Task: estimate the DFT-PBEsol result for ZnCdSe$_{2}$ in #156 (+1% biaxial strain in the (0001) plane).
Answer: cell volume per atom 25.6 A^3/atom

Task: estimate the r2SCAN+D3(BJ) result for Ga$_{4}$Hg$_{4}$SSe$_{7}$ in #156.
Answer: cell volume per atom 24.8 A^3/atom

Task: estimate the PBE+D3(BJ) result for SnW$_{3}$S$_{7}$Se in #156.
Answer: cell volume per atom 18.7 A^3/atom

Task: estimate the optB88-vdW result for GeSi$_{2}$O$_{6}$ in #21.
Answer: cell volume per atom 14.7 A^3/atom

Task: estimate the PBE+D3(BJ) result for PtSTe in #10 (Pm order with 67% unlike pairs).
Answer: cell volume per atom 21.2 A^3/atom

Task: estimate the optB88-vdW result for AuYNa$_{2}$Cl$_{6}$ in #225 (at 6 GPa).
Answer: cell volume per atom 25.8 A^3/atom

Task: estimate the DFT-PBE result for ZnSiN$_{2}$ (zinc silicon nitride) in #156.
Answer: cell volume per atom 10.8 A^3/atom

Q: What does PET-MAD-S 1.6 (machine-learned potential) give for ZnAu$_{5}$Pt$_{6}$ in #187 (+0.8% biaxial strain in the (10-10) plane)?
A: The cell volume per atom is 16.3 A^3/atom.

Task: estimate the SevenNet-0 (machine-learned potential) result for Ga$_{2}$PSb in #156.
Answer: cell volume per atom 24.9 A^3/atom

Q: What does PBE+D3(BJ) give for SnWS$_{4}$ in #187 (+2.4% biaxial strain in the (0001) plane)?
A: The cell volume per atom is 20.3 A^3/atom.

Q: What does DFT-PBEsol give for KLaSiS4 in P21/m (+2.4% biaxial strain in the (001) plane)?
A: The cell volume per atom is 25.9 A^3/atom.

Task: estimate the PBE+U result for VRb$_{2}$OF$_{5}$ in #63.
Answer: cell volume per atom 18.8 A^3/atom

Q: What does DFT-PBEsol give for ZnGeO$_{2}$ in #36?
A: The cell volume per atom is 11.6 A^3/atom.

Q: What does SevenNet-0 (machine-learned potential) give for GeSi$_{5}$ in #10 (at 1 GPa)?
A: The cell volume per atom is 20.7 A^3/atom.

As measured, Pb2Pd (I4/mcm) at ambient pressure has a volume of 22.95 Å³/atom (diffraction).
Task: estimate the DFT-PBE result for Pb$_{2}$Pd in #140 (at 1 GPa).
Answer: cell volume per atom 24.7 A^3/atom

In experiments on unstrained Cs (Im-3m), the volume is 111.66 Å³/atom (78 K, diffraction).
Task: estimate the DFT-PBE result for Cs (cesium) in #229 (+1.5% biaxial strain in the (111) plane).
Answer: cell volume per atom 118.5 A^3/atom

Q: What does PET-OMat-S (machine-learned potential) give for AgIn in P4/mmm (+0.5% biaxial strain in the (100) plane)?
A: The cell volume per atom is 21.1 A^3/atom.

Q: What does DFT-PBEsol give for VSiO4 in I41md?
A: The cell volume per atom is 8.7 A^3/atom.

Q: What does SevenNet-l3i5 (machine-learned potential) give for In4SbN3 in P-43m?
A: The cell volume per atom is 20.1 A^3/atom.

Q: What does DFT (r2SCAN) give for CoZrP2 in P4/nmm (+3% uniaxial strain along [001])?
A: The cell volume per atom is 14.5 A^3/atom.

Q: What does DFT-PBEsol give for BiFeSrBaO$_{6}$ in #216 (remark: not the ground state)?
A: The cell volume per atom is 13.7 A^3/atom.

Q: What does optB86b-vdW give for SiGe7 in P3m1?
A: The cell volume per atom is 23.4 A^3/atom.

Q: What does rigid-ion Morse (force field) give for SnSi3O8 in P3m1?
A: The cell volume per atom is 19.6 A^3/atom.

Q: What does PET-OMat-S (machine-learned potential) give for Sn$_{2}$Co$_{3}$Mn$_{3}$ in #99 (remark: not the ground state)?
A: The cell volume per atom is 14.0 A^3/atom.

Q: What does DFT-PBE give for Al$_{2}$Y$_{2}$BN$_{5}$ in #160?
A: The cell volume per atom is 12.7 A^3/atom.

Q: What does MACE-MPA-0+D3(BJ) (machine-learned potential) give for Ge$_{5}$SiN$_{8}$ in #82?
A: The cell volume per atom is 11.2 A^3/atom.

Q: What does PET-MAD-S 1.6 (machine-learned potential) give for InGaN$_{2}$ in #8?
A: The cell volume per atom is 13.3 A^3/atom.

Task: estimate the PET-OMat-S (machine-learned potential) result for LiAsCr$_{4}$O$_{8}$ in #119 (+0.5% biaxial strain in the (001) plane).
Answer: cell volume per atom 11.3 A^3/atom

Q: What does CHGNet 0.3.0 (machine-learned potential) give for Sc$_{2}$GaInN$_{4}$ in #160 (-3% biaxial strain in the (0001) plane)?
A: The cell volume per atom is 13.8 A^3/atom.

Task: estimate the SevenNet-0+D3(BJ) (machine-learned potential) result for In$_{2}$AlGaP$_{3}$As in No. 25 (pressure: 3 GPa).
Answer: cell volume per atom 22.4 A^3/atom

Q: What does DFT-PBEsol give for Zn$_{6}$HfSrGe$_{3}$ in #174 (-0.8% biaxial strain in the (0001) plane)?
A: The cell volume per atom is 17.3 A^3/atom.

Task: estimate the MACE-MPA-0 (machine-learned potential) result for V$_{3}$TaO$_{8}$ in #38 (+0.5% uniaxial strain along [010]).
Answer: cell volume per atom 13.2 A^3/atom